First-principles data

Compound  Space group  Case  Method  Remark  Result  expt.
hafnia (HfO2)  P42/nmc  (100) face, 7.1 Å film  r²SCAN  -  surface energy 1.23 J/m2  -
LiSiNO  Pca21  (100) face, 5.2 Å film  r²SCAN  -  surface energy 1.54 J/m2  -
niobium tungsten sulfide (NbWS4)  Pmmn  neutral v_W, 24-atom cell, from the pure elements  PBE  doubtful: it includes the strain energy of another functional's geometry  defect formation energy 5.16 eV  -
B2 NiMn  -  -  PBEsol  -  volume 11.9 Å³/atom  volume 13.23 Å³/atom (diffraction)